Compound & Space group & Case & Functional & Remark & Result & experiment \\
\hline
rhombohedral AgAl & R-3m & Ag-site Au, 1 in 16 & DFT (PBEsol) & - & ΔE_sub -0.53 eV & - \\
InGa7Se8 & P3m1 & neutral Li interstitial, 48-atom cell & PBE+D3(BJ) & - & computed max. energy gap near EF 0.614 eV; computed E_LUMO − E_HOMO 0.000 eV & - \\
rhombohedral ordered SnSe₀.₅Te₀.₅ & R-3m & (11-20) surface, 6.5 Å film & SevenNet-0 (machine-learned potential) & - & E_surf 0.32 J/m2 & - \\
tetragonal As₂Cu₄P₂Ti & P4/mmm & neutral As on the Ti site, 36-atom cell & DFT (r2SCAN) & - & density of electronic states g(E) within roughly 0.4 eV on either side of the Fermi level 0.480 states/eV per atom & - \\
NbW3B4 & Amm2 & N substituting for B (site 3 of 3), 1 in 12 & revPBE & - & density of electronic states g(E) within roughly 0.4 eV on either side of the Fermi level 0.366 states/eV per atom & - \\
VWCN & R3m & (11-20) surface, 6.1 Å film & DFT (r2SCAN) & - & density of electronic states g(E) within roughly 0.2 eV on either side of the Fermi level 0.428 states/eV per atom & - \\
tetragonal Ge₃LaRh & I4mm & (100) surface, 8.9 Å film & DFT-LDA & doubtful & density of electronic states g(E) within roughly 0.2 eV on either side of the Fermi level 0.480 states/eV per atom & - \\
rhombohedral Al₇Te₁₀ & R32 & neutral vacant Al site (site 1 of 3), 34-atom cell, Te-rich & PET-MAD-S 1.6 (machine-learned potential) & - & ΔEf 0.80 eV & - \\
orthorhombic Cl₂P₂TiZr & Pmm2 & - & DFT-LDA & - & density of electronic states g(E) within roughly 0.2 eV on either side of the Fermi level 0.175 states/eV per atom & - \\
orthorhombic O₄TiV & Cmmm & (010) surface, 13.2 Å film & DFT (PBE) & - & work function Φ 5.46 eV & - \\
stishovite (O₂Si) & P4₂/mnm & (001) surface, 6.7 Å film & CHGNet 0.3.0 (machine-learned potential) & - & E_surf 2.18 J/m2 & O2Si (amorphous): mean surface energy = 0.26 J/m² (siloxane (Si-O-Si) surface) \\
InAl3N3As & P3m1 & under +3% of biaxial strain in the (0001) plane (on the ordered crystal's own axes) & DFT (PBEsol) & - & density of electronic states g(E) within roughly 0.4 eV on either side of the Fermi level 0.095 states/eV per atom & - \\
ZnCd3O4 & P-43m & - & DFT (PBE) & doubtful & shear modulus (VRH average) 21.82 GPa; Young's modulus (Voigt–Reuss–Hill average) 61.04 GPa; ν_VRH 0.399; polycrystalline P-wave velocity 4.570 km/s; vt (polycrystal) 1.876 km/s; Debye temperature ΘD from the average sound velocity 252.9 K & - \\
cubic Cl₆Rb₂Sb & Fm-3m & (111) surface, 17.5 Å film & r2SCAN+rVV10 & - & density of electronic states g(E) within roughly 0.2 eV on either side of the Fermi level 0.364 states/eV per atom & - \\
hexagonal HfN₄NbTa₂ & P-6m2 & - & DFT (PBEsol) & - & cell length a 2.983 Å; c-axis lattice parameter 11.04 Å & - \\
NiIn2O4 & Fd-3m & - & PET-OMat-S (machine-learned potential) & - & volume per atom 13.2 Å³ per atom & - \\
trigonal AgGaO₂ & P3m1 & - & revPBE & - & mean magnitude of the group velocity on the Fermi surface 1.287 10⁵ m/s & - \\
Hg4ZnS5 & R3m & - & Stillinger-Weber (force field) & without LO-TO splitting & highest optical phonon frequency at Γ 442 cm^-1 & - \\
InCl & Cmcm & - & DFT (r2SCAN) & - & computed max. energy gap near EF 1.398 eV; computed E_LUMO − E_HOMO 1.398 eV & - \\
m-O₂Zr & - & Zr-site Nb, 25% Nb & B3LYP & - & computed max. energy gap near EF 3.001 eV; computed E_LUMO − E_HOMO 1.856 eV; total spin magnetic moment of the cell 1 μB; highest spin magnetic moment among all atomic sites 0.806 μB & undoped O2Zr (monoclinic, P21/c): band gap = 5.83 eV (direct) \\
tetragonal BiIn & P4/nmm & (100) surface, 9.9 Å film & DFT (PBEsol) & doubtful & density of electronic states g(E) within roughly 0.2 eV on either side of the Fermi level 0.402 states/eV per atom & - \\
β-Ge₃N₄ & - & - & DFT (PBEsol) & - & cell length a 8.057 Å; c-axis lattice parameter 3.085 Å; mass density 5.246 g/cc; average nearest-neighbor distance 1.837 Å; minimum nearest-neighbour distance 1.835 Å & a = 8.038, c = 3.074 Å (powder); Ge3N4 (hexagonal): density = 5.25 g/cm³ (powder, 298 K) \\
cubic ordered InAs₀.₇₅P₀.₂₅ & P-43m & neutral O interstitial, 32-atom cell & hybrid DFT (HSE06) & - & computed max. energy gap near EF 0.613 eV; computed E_LUMO − E_HOMO 0.613 eV & - \\
rhombohedral CoRh & R-3m & (11-20) surface, 5.3 Å film & DFT (PBE) & - & E_surf 2.22 J/m2 & - \\